Calculations on Ir2Te3 (space group Pbcn) with r²SCAN yield a net magnetic moment of 0.00 μB/atom.
With r²SCAN, we obtain for RbNdO2 (space group R-3m) (remark: 4f moments left out) a net magnetic moment of 0.00 μB/atom.
With r²SCAN, we obtain for Na2PtCuH6 (space group Fm-3m) a net magnetic moment of 0.00 μB/atom.
Calculations on MgCuGe (space group P4/nmm) with r²SCAN yield a net magnetic moment of 0.00 μB/atom.
Calculations on lanthanum cobalt manganite (La2CoMnO6) (space group R-3) with r2SCAN+U yield a net magnetic moment of 0.60 μB/atom. When La2CoMnO6 (P21/c) is measured, the saturation moment per atom is 0.568 μB (powder, 5 K, vibrating-sample magnetometry at 5 T).
Calculations on Pt2Ga (space group Fm-3m) with r²SCAN yield a net magnetic moment of 0.00 μB/atom.
With GGA-PBEsol, we obtain for NaPaO3 (space group R-3) a net magnetic moment of 0.00 μB/atom.
Calculations on antiperovskite Mg3SbN with r2SCAN+rVV10 yield a net magnetic moment of 0.00 μB/atom.
Calculations on cubic double perovskite Sr2GaSbO6 with HSE06 yield a net magnetic moment of 0.00 μB/atom.
Calculations on Cs3Pt2Ge2Br (space group F-43m) with r2SCAN+rVV10 yield a net magnetic moment of 0.00 μB/atom.
Calculations on Y2Zn3P4 (space group P63/mmc) with r²SCAN yield a net magnetic moment of 0.00 μB/atom.
With HSE06, we obtain for AgAuSe (space group Fmmm) a net magnetic moment of 0.00 μB/atom.
With r2SCAN+rVV10, we obtain for Mg3SnTe (space group P3m1) a net magnetic moment of 0.00 μB/atom.
With r2SCAN+rVV10, we obtain for Bi2SeCl (space group R-3m) a net magnetic moment of 0.00 μB/atom.
With r2SCAN+rVV10, we obtain for ordered In0.5Al0.5As (space group R3m) a net magnetic moment of 0.00 μB/atom.
With GGA-PBEsol, we obtain for KAg2Sb (space group Cmcm) a net magnetic moment of 0.00 μB/atom.
Calculations on Na3NXe (space group Pm-3m) with r2SCAN+rVV10 yield a net magnetic moment of 0.00 μB/atom.
Calculations on YRh4B (space group P6/mmm) with r²SCAN yield a net magnetic moment of 0.00 μB/atom.
Calculations on barium tellurite (BaTeO3) (space group R3m) with optB86b-vdW yield a net magnetic moment of 0.00 μB/atom.
Calculations on ZnSb2 (space group I41/amd) with r2SCAN+rVV10 yield a net magnetic moment of 0.00 μB/atom.
Calculations on NO2Br (space group Pmmn) with r2SCAN+D4 yield a net magnetic moment of 0.00 μB/atom.
Calculations on CaY2Te3 (space group P63/mmc) with r2SCAN+rVV10 yield a net magnetic moment of 0.00 μB/atom.
Calculations on SrPtRh2O6 (space group Cmcm) with r²SCAN yield a net magnetic moment of 0.00 μB/atom.
Calculations on PbPdS (space group P213) with r2SCAN+rVV10 yield a net magnetic moment of 0.00 μB/atom.
With r²SCAN, we obtain for NiP2 (space group P21/c) a net magnetic moment of 0.00 μB/atom.
Calculations on ZrMoC2 (space group P63/mmc) with r²SCAN yield a net magnetic moment of 0.00 μB/atom.
With r²SCAN, we obtain for NaTe2O6 (space group P2) a net magnetic moment of 0.00 μB/atom.
Calculations on Li2CuTaSe4 (space group P-42m) with r²SCAN yield a net magnetic moment of 0.00 μB/atom.
Calculations on BiSiBr5 (space group P21/m) with r2SCAN+D4 yield a net magnetic moment of 0.00 μB/atom.
Calculations on Y4Pb2SnSi (space group Amm2) with r²SCAN yield a net magnetic moment of 0.00 μB/atom.
Calculations on TmZn3 (space group Pnma) with r²SCAN (remark: 4f moments left out) yield a net magnetic moment of 0.00 μB/atom.
With r²SCAN, we obtain for 1T-platinum disulfide a net magnetic moment of 0.00 μB/atom.